Computed values

compound; symmetry; system; theory; volume [Å³ per atom]; lab value
potassium tantalum oxide (KTaO3); R-3; -; BEEF-vdW; 16; KTaO3 (Pm-3m): volume 12.69 Å³/atom (298 K, diffraction)
Rh-Zn-Al compound Rh2ZnAl; Fm-3m; [001] axis strained uniaxially by +2%; r2SCAN meta-GGA; 13; -